DFT results

Q: What does revPBE+D3 give for NaAlGe (space group P4/nmm)?
A: The calculated bandgap energy is 0.00 eV.

In the lab, HfV2 (Fd-3m) shows a bulk modulus of 117 GPa (sound velocity).
Q: What does revPBE+D3 give for C15 HfV2 (space group Fd-3m)?
A: The bulk modulus B is 158 GPa.

Experimentally, Pb3O4 (P42/mbc) has a band gap of 2.1 eV (diffuse reflectance spectroscopy).
Q: What does B3LYP give for Pb3O4 (space group P42/mbc)?
A: The calculated bandgap energy is 2.44 eV.

Task: estimate the r2SCAN meta-GGA result for scheelite-type potassium periodate (geometry: r2SCAN-rVV10).
Answer: high-frequency dielectric constant 2.72

Q: What does rev-vdW-DF2 give for skutterudite PrRu4P12 (remark: 4f moments left out)?
A: The net magnetization is 0.00 Bohr magnetons per atom.

As measured, Dy2S3 (Pnma) has a = 7.282, b = 3.878, c = 15.14 Å (295 K, powder X-ray diffraction, on the paper's own axes).
Task: estimate the DFT (PBE) result for α-dysprosium(III) sulfide.
Answer: cell length a 7.316 Å and lattice constant c 15.199 Å

When Nb (Im-3m) is measured, a = 3.3 Å (body-centred cubic, 300 K, X-ray diffraction).
Q: What does MS2 give for niobium (Nb)?
A: The cell length a is 3.290 Å.

In experiments on Pb2NbO2(SeO3)2Cl (P21), the volume is 16.40 Å³/atom (293 K, diffraction).
Q: What does r2SCAN+D4 give for Pb$_{2}$NbO$_{2}$(SeO$_{3}$)$_{2}$Cl (space group P2$_{1}$)?
A: The mean atomic volume is 16.5 Å³ per atom.

Q: What does HSEsol give for perovskite rubidium cobalt fluoride?
A: The ΔH$_{f}$ is -2.68 eV/atom.

Q: What does LAK give for B2 cobalt aluminide (space group Pm$\bar{3}$m) (remark: in its own antiferromagnetic order)?
A: The net magnetization is 0.00 Bohr magnetons per atom.

Experiment gives Sb2S3 (Pnma) a = 11.311, b = 3.836, c = 11.229 Å (diffraction, on the paper's own axes).
Q: What does DFT (PBEsol) give for stibnite (antimony trisulfide)?
A: The cell length a is 11.305 Å, the b is 3.833 Å and the lattice constant c is 10.928 Å.

When CuS (P63/mmc) is measured, the volume is 17.04 Å³/atom (diffraction).
Q: What does vdW-DF-cx give for covellite CuS (space group P63/mmc)?
A: The mean atomic volume is 16.6 Å³ per atom.

Experiment gives Na2Mg(CO3)2 (R-3) a volume of 10.54 Å³/atom (diffraction).
Q: What does AM05 give for eitelite Na$_{2}$Mg(CO$_{3}$)$_{2}$?
A: The mean atomic volume is 10.7 Å³ per atom.

Measurements on FeTe2 (Pnnm) find a band gap of 0.92 eV (marcasite, polycrystal, thermal gap, from data above 600 K).
Q: What does r2SCAN0 give for marcasite iron ditelluride (geometry optimized with r2SCAN)?
A: The calculated bandgap energy is 1.89 eV.

Task: estimate the SCAN result for potassium tetrasilicate (K$_{2}$Si$_{4}$O$_{9}$) (space group P6$_{3}$/m).
Answer: calculated bandgap energy 5.54 eV

Measurements on Yb (Fm-3m) find a = 5.46 Å (fcc, 298 K).
Task: estimate the AM05 result for ytterbium (Yb) (space group Fm$\bar{3}$m).
Answer: cell length a 5.103 Å

Q: What does r2SCAN+D4 give for scheelite-type hafnium germanate?
A: The modulus of elasticity in shear (isotropic) is 106 GPa, the E (polycrystalline average) is 277 GPa, the Poisson's ratio (polycrystalline average) is 0.309, the elastic tensor component C$_{11}$ is 448 GPa, the elastic tensor component C$_{12}$ is 185 GPa and the elastic tensor component C$_{13}$ is 146 GPa.

Measurements on BiCu3S3 (P212121) find a highest zone-centre phonon of 331 cm⁻¹ (film, Raman).
Q: What does PBEsol, harmonic, on the crystal relaxed again in that give for BiCu3S3 (space group P212121) (remark: relaxed again to a volume 9% smaller than its ground state's; without LO-TO splitting)?
A: The top zone-centre optical mode is 357 cm-1.

Q: What does HSE06 hybrid DFT give for chromium(III) oxychloride (CrOCl) (space group Pmmn)?
A: The spin moment of chromium is 2.48 μB.

Experimentally, PbO (P4/nmm) has a = 3.976, c = 5.023 Å (tetragonal).
Q: What does DFT (PBE) give for lead(II) oxide (PbO) (space group P4/nmm)?
A: The cell length a is 4.056 Å and the lattice constant c is 5.616 Å.

As measured, ZnF2 (P42/mnm) has a C33 of 192.2 GPa, a C44 of 39.5 GPa and a C66 of 80.7 GPa.
Q: What does B3LYP give for rutile zinc fluoride?
A: The elastic tensor component C$_{33}$ is 194 GPa, the elastic tensor component C$_{44}$ is 36.0 GPa and the elastic tensor component C$_{66}$ is 77.9 GPa.

Task: estimate the revTPSS result for L21 Ru$_{2}$MnSi.
Answer: mean atomic volume 12.5 Å³ per atom

Experiment gives K2EuGeSe5 (P21/c) a band gap of 1.84 eV (monoclinic).
Q: What does PBE0 give for K$_{2}$EuGeSe$_{5}$ (space group P2$_{1}$/c) (geometry: r2SCAN-rVV10)?
A: The calculated min. direct gap is 2.34 eV.

Q: What does HSE06 hybrid DFT give for B1 sodium hydride?
A: The calculated min. direct gap is 5.80 eV.

Task: estimate the revPBE result for paraguanajuatite (bismuth selenide) (remark: it relaxed far from the starting structure; from a calculation that gave no moduli).
Answer: elastic tensor component C$_{11}$ 49.2 GPa, elastic tensor component C$_{12}$ 11.9 GPa, elastic tensor component C$_{13}$ 0.0 GPa, elastic tensor component C$_{33}$ 0.3 GPa, elastic tensor component C$_{44}$ 0.1 GPa and elastic tensor component C$_{66}$ 18.7 GPa

When Tl3TaS4 (I-43m) is measured, the volume is 28.20 Å³/atom (diffraction).
Q: What does r2SCAN meta-GGA give for Tl$_{3}$TaS$_{4}$ (space group I$\bar{4}$3m)?
A: The mean atomic volume is 29.1 Å³ per atom.

Task: estimate the rVV10 result for ScAu$_{2}$ (space group I4/mmm).
Answer: mean atomic volume 19.1 Å³ per atom

Experiment gives MnSi (P213) a saturation moment per atom of 0.2 μB (magnetization measurement).
Q: What does r2SCAN+D4 give for FeSi-type manganese monosilicide?
A: The net magnetization is 1.01 Bohr magnetons per atom.

Q: What does r2SCAN meta-GGA give for EuGe2-type strontium digermanide?
A: The ΔH$_{f}$ is -0.58 eV/atom.

In the lab, LaOs2 (Fd-3m) shows a volume of 19.29 Å³/atom (diffraction).
Task: estimate the rev-vdW-DF2 result for hexagonal Laves phase LaOs$_{2}$.
Answer: mean atomic volume 19.1 Å³ per atom

Q: What does HSEsol give for Gd(NO3)(OH)2 (space group P21)?
A: The calculated bandgap energy is 5.73 eV.

As measured, Mg2Sn (Fm-3m) has a shear modulus of 34.2 GPa (Voigt average from measured stiffnesses), a C11 of 82 GPa and a C12 of 20.8 GPa (sound velocities).
Q: What does r2SCAN meta-GGA give for antifluorite Mg2Sn (space group Fm-3m)?
A: The modulus of elasticity in shear (isotropic) is 36.7 GPa, the E (polycrystalline average) is 87.3 GPa, the Poisson's ratio (polycrystalline average) is 0.190, the elastic tensor component C$_{11}$ is 89.4 GPa, the elastic tensor component C$_{12}$ is 25.7 GPa and the elastic tensor component C$_{13}$ is 25.7 GPa.